{"compound": "Tl2HgSnS4", "space_group": "I-42m", "method": "HSEsol", "calculated band gap [eV]": 1.35}
{"compound": "GeH2Br2", "space_group": "P-1", "method": "r2SCAN+D4", "calculated band gap [eV]": 3.50}
{"compound": "CsBiTeO6", "space_group": "P312", "method": "HSE06 hybrid DFT", "calculated band gap [eV]": 3.02}
{"compound": "Te3Cl2", "space_group": "P21/c", "method": "HSE06 hybrid DFT", "calculated band gap [eV]": 1.11, "experiment": "optical gap 1.3 eV (powder, diffuse reflectance)"}
{"compound": "A15 V3Si", "method": "r2SCAN meta-GGA", "calculated band gap [eV]": 0.00, "experiment": "band gap 0 eV (a metal, no gap)"}
{"compound": "As2Te", "space_group": "P2/c", "method": "r2SCAN+D4", "calculated band gap [eV]": 0.31}
{"compound": "K2CdAu2(CN)6", "space_group": "C2/m", "method": "r2SCAN meta-GGA", "calculated band gap [eV]": 3.35}
{"compound": "MnSiB", "space_group": "Cmcm", "method": "DFT (PBE)", "calculated band gap [eV]": 0.00}
{"compound": "tetragonal BiOBr", "space_group": "P4/nmm", "method": "HSE06 hybrid DFT", "calculated band gap [eV]": 3.14, "experiment": "optical gap 2.84 eV (Tauc plot)"}
{"compound": "HSF", "space_group": "P-4", "method": "r2SCAN+D4", "calculated band gap [eV]": 3.99}
{"compound": "K3SbTe4", "space_group": "I-43m", "method": "r2SCAN meta-GGA", "calculated band gap [eV]": 0.68}
{"compound": "corundum-type V2O3", "space_group": "R-3c", "method": "HSE06 hybrid DFT", "calculated band gap [eV]": 1.67, "experiment": "V2O3 (monoclinic, antiferromagnetic insulator, C2/c): band gap 0.75 eV (single crystal, optical conductivity)"}